r2SCAN+rVV10 predicts that r-boron monosulfide has a theoretical bandgap of 2.23 eV. Experiment gives it a band gap of 3.1 eV (rhombohedral layered r-BS, powder, 300 K, UV-visible absorption spectroscopy).

DFT-HSE06 predicts that Cs2ICl (space group Fm-3m, no. 225) has a theoretical bandgap of 5.72 eV.

DFT-r2SCAN gives GdHTe (space group P-6m2) a theoretical bandgap of 1.97 eV.

DFT-HSE06 gives NaAsSe2 (space group Cc, no. 9) a theoretical bandgap of 1.75 eV. In experiments on NaAsSe2 (gamma, monoclinic Pc), the band gap is 1.87 eV (powder, 300 K, diffuse reflectance).

HSE06+D3 gives beryllium aluminum telluride (BeAl2Te4) (space group I-4, no. 82) a theoretical bandgap of 2.26 eV.

DFT-r2SCAN gives the Mg-Pt-In compound MgPtIn (space group Pnma, no. 62) a theoretical bandgap of 0.00 eV.

DFT-HSE06 gives Tl3AsSe4 (space group I-43m, no. 217) a theoretical bandgap of 1.37 eV.

DFT-HSE06 predicts that CdSb2O4 (space group P2/m, no. 10) has a theoretical bandgap of 3.32 eV.

DFT-HSE06 gives francium protactinium oxide (FrPaO3) (space group Pm-3m, no. 221) a theoretical bandgap of 4.53 eV.

DFT-HSE06 gives thallium erbium bromide (Tl3ErBr6) (space group C2, no. 5) (remark: 4f levels left out) a theoretical bandgap of 3.75 eV.

DFT-HSE06 predicts that NaSbF6 (space group R-3) has a theoretical bandgap of 7.79 eV.

DFT-HSE06 gives half-Heusler BiNiLu (space group F-43m, no. 216) a theoretical bandgap of 0.21 eV.

DFT-r2SCAN predicts that lanthanum ruthenium rhodium boride (LaRu2RhB2) (space group Cmmm, no. 65) has a theoretical bandgap of 0.00 eV.

DFT-r2SCAN predicts that calcium titanium tin oxide (Ca2TiSnO6) (space group P2_1/c, no. 14) has a theoretical bandgap of 3.72 eV.

DFT-HSE06 predicts that BaPaO3 (space group Pm-3m) has a theoretical bandgap of 1.46 eV.

DFT-r2SCAN gives potassium metathiosilicate (space group C2/m, no. 12) a theoretical bandgap of 3.13 eV.

DFT-HSE06 predicts that aluminum arsenide has a theoretical bandgap of 2.08 eV. Experimentally, it has a band gap of 2.15 eV (zincblende, 298 K).

DD-r2SCANH gives potassium trichloride (space group Pa-3, no. 205) a theoretical bandgap of 5.71 eV.

an optimally tuned hybrid with spin-orbit coupling predicts that GaYGeO5 (space group Pbam, no. 55) has a theoretical bandgap of 6.26 eV.

HSE06+D3 gives magnesium gallium selenide (space group R-3m, no. 166) a theoretical bandgap of 1.37 eV. When MgGa2Se4 (R-3m) is measured, the band gap is 2.2 eV (290 K, optical absorption).

DFT-HSE06 predicts that gallium aluminum oxide (Ga3AlO6) (space group R3, no. 146) has a theoretical bandgap of 5.27 eV. Measurements on Al0.5Ga1.5O3 (alloy, monoclinic beta, C2/m) find a band gap of 5.15 eV (film, XPS energy loss onset).

DFT-HSE06 gives strontium tin sulfide (SrSn3S4) (space group Cm, no. 8) a theoretical bandgap of 1.70 eV.

DFT-PBE gives chromium monoboride (space group Cmcm, no. 63) a theoretical bandgap of 0.00 eV. Measurements on CrB (Cmcm) find a band gap of 0 eV (orthorhombic, Bf type, metallic, no gap).

DFT-HSE06 gives lithium technetium oxide (Li3TcO5) (space group C2/m, no. 12) a theoretical bandgap of 2.83 eV.